Computed values

- zinc-blende GaAs in F-43m, (110) surface, 6.0 Å film: DFT-PBEsol IP 5.0 eV; vs measured: ionisation energy 5.47 eV (single crystal, (110) face, cleaved surface, photoelectric yield spectra)
- Cd$_{3}$Na in Fm-3m, neutral vacant Cd site (Va$_{Cd}$) (next to 8 Cd), 32-atom supercell: DFT-PBE near-Fermi-level density of states (DOS, window half-width ≈ 0.4 eV) 0.337 states/eV per atom
- AlAs$_{2}$Ga in P-4m2, (1 0 0) facet, slab thickness = 14.3 Å: HSE06@PBE IP 5.5 eV
- AlO$_{3}$Y in R-3c, (11-20) facet, slab thickness = 5.3 Å: HSE06@PBE theoretical E$_{g}$ 5.5 eV
- HfSi$_{2}$Zr in Pmc2$_{1}$, (0 1 0) facet, slab thickness = 5.3 Å: DFT-PBE electron work function 4.0 eV
- InScO3 in R3c, (11-20) surface, 5.4 Å film: DFT (r2SCAN) electron affinity 3.5 eV
- Cu$_{3}$In$_{2}$O$_{6}$Sc in C2/m, (0 1 0) facet, slab thickness = 14.8 Å: DFT-PBE IP 4.3 eV
- WMoN2 in P3m1, (11-20) surface, 4.4 Å film: DFT-PBEsol electron work function 3.8 eV
- La in I4/mmm, Zr at a substitutional site (Zr$_{La}$), on 1 of 36 sublattice sites: DFT-PBE near-Fermi-level density of states (DOS, window half-width ≈ 0.4 eV) 1.524 states/eV per atom
- AlAsGa$_{2}$P$_{2}$ in P3m1, (11-20) facet, slab thickness = 5.9 Å: DFT-PBEsol electron affinity 5.1 eV
- O$_{6}$Pb$_{2}$SnTi in I4/m, (1 0 0) facet, slab thickness = 11.4 Å: SevenNet-l3i5 (machine-learned potential) E$_{surf}$ 0.8 J/m²
- AlO$_{4}$Ta in Cmc2$_{1}$: hybrid DFT (HSE06) theoretical E$_{g}$ 4.9 eV
- CaF$_{2}$ in I4/mmm, ε$_{biaxial}$ = +1%, strain plane (001): WC theoretical width of the largest electronic gap close to E$_{F}$ 6.894 eV, theoretical HOMO-LUMO gap 6.894 eV; vs measured: unstrained CaF2 (Fm-3m): band gap 12.0 eV
- Mo$_{2}$S$_{3}$Se in Cm, sheet, 1 ML: rev-vdW-DF2 electron band mass 0.53 m0
- GeSiTa in C2: DFT-PBEsol closest atom–atom distance 2.561 Å
- Ge$_{5}$Si$_{7}$ in P3m1, neutral vacant Si site (Va$_{Si}$) (site 4 of 7), 48-atom supercell: PW91 (remark: doubtful) total spin moment per cell 0.223 μ_B, maximum local spin moment 0.015 μ_B
- As$_{3}$RbZn$_{4}$ in P4/mmm, neutral vacant Zn site (Va$_{Zn}$), supercell size: 32 atoms, reference: pure elements: DFT (r2SCAN) (remark: doubtful) defect formation energy 1.1 eV
- AlGaO$_{3}$ in P-1, In dopant on an Al site (In$_{Al}$), on 1 of 6 sublattice sites: PBE+D3(BJ) (remark: doubtful: it includes the strain energy of another functional's geometry) ΔE$_{sub}$ 3.8 eV
- CdHf$_{2}$ in I4/mmm, (0 0 1) facet, slab thickness = 6.9 Å: DFT-PBE mean NN distance 3.099 Å, film thickness measured between the outermost atomic centers 4.416 Å, closest atom–atom distance 3.099 Å
- S$_{3}$Sb$_{4}$Te$_{3}$ in P1, Cl dopant on a Te site (Cl$_{Te}$) (site 3 of 3), on 1 of 9 sublattice sites: PBE+D3(BJ) cell parameter a 4.112 Å, b-axis length 7.086 Å, lattice parameter c 9.782 Å, average bond length at the dopant site (3 nearest neighbors) 2.929 Å, relative change in mean atomic volume 0.435 %
- Ta3NbN4O4 in Cm, C substituting for N (next to 1 Nb and 1 Ta), 12.5% C: DFT-PBE total spin moment per cell 0.999 μ_B, maximum local spin moment 0.252 μ_B
- PdNiAlBi in Pmn21, (100) surface, 4.2 Å film: DFT-PBE E$_{surf}$ 1.0 J/m²
- Mo$_{2}$S$_{5}$Se$_{3}$W$_{2}$ in P3m1, neutral W self-interstitial (W$_{i}$), 48-atom supercell: DFT (r2SCAN) (remark: doubtful: the cells may differ in a second way, such as a distortion that only some of them made, so their differences needn't come from the stated change) theoretical width of the largest electronic gap close to E$_{F}$ 0.336 eV
- Al$_{4}$AsP$_{3}$ in P-43m: RPBE hole effective mass (harmonic mean over directions) 0.315 m0, arithmetic mean of the Voigt and Reuss shear moduli 45.14 GPa, VRH-averaged elastic modulus E 112.8 GPa, highest phonon frequency at q = 0 for the cell used in the calculation 407.8 cm^-1, excess enthalpy over a mechanical mixture of F-43m AlP and F-43m AlAs 6.562 meV/atom, polycrystalline Poisson's ratio ν (Hill average) 0.249
- HfO$_{8}$TiZr$_{2}$ in I-4, neutral antisite Hf on the Zr sublattice (Hf$_{Zr}$) (8-fold site), supercell size: 24 atoms, reference: pure elements: SevenNet-l3i5+D3(BJ) (machine-learned potential) defect formation energy -0.6 eV
- VSi2, (0001) film, about 10 Å thick, with Mo for the outermost V: DFT-PBEsol (remark: doubtful) near-Fermi-level density of states (DOS, window half-width ≈ 0.2 eV) 0.579 states/eV per atom
- MgCuAl2 in Cmcm, (001) surface, 10.6 Å film: DFT-PBEsol E$_{surf}$ 1.6 J/m²
- Ge$_{2}$Si$_{3}$Sn in Cm: PET-OMat-S (machine-learned potential) arithmetic mean of the Voigt and Reuss shear moduli 42.20 GPa, VRH-averaged elastic modulus E 103.6 GPa, polycrystalline Poisson's ratio ν (Hill average) 0.227, empirically estimated Vickers hardness 6.373 GPa, isotropic aggregate V$_{P}$ 5.434 km s⁻¹, speed of sound (shear waves, polycrystal) 3.229 km s⁻¹
- Si in Cmcm: DFT (LDA) mean atomic volume 20 A^3/atom; vs measured: Si (Fd-3m): volume 20.02 Å³/atom (diffraction)
- Ge2Sb4SeTe7 in P1, Bi substituting for Sb (site 3 of 4), 1 in 8: PBE0 theoretical width of the largest electronic gap close to E$_{F}$ 1.091 eV, theoretical HOMO-LUMO gap 1.091 eV
- Sc3B2Al3N8 in Pm: DFT (r2SCAN) formation energy per atom -1.3 eV atom⁻¹
- A15 GeV$_{3}$ in Pm-3n: DFT-PBEsol (remark: doubtful) near-Fermi-level density of states (DOS, window half-width ≈ 0.4 eV) 1.146 states/eV per atom